Li₂MnN₂ (#164) by DFT-r2SCAN -> formation energy from the elements -0.64 eV/atom
orthorhombic BaCu₂S₂ by DFT-r2SCAN -> mean atomic volume 19.3 Å³/atom [experiment: volume = 19.51 Å³/atom (diffraction)]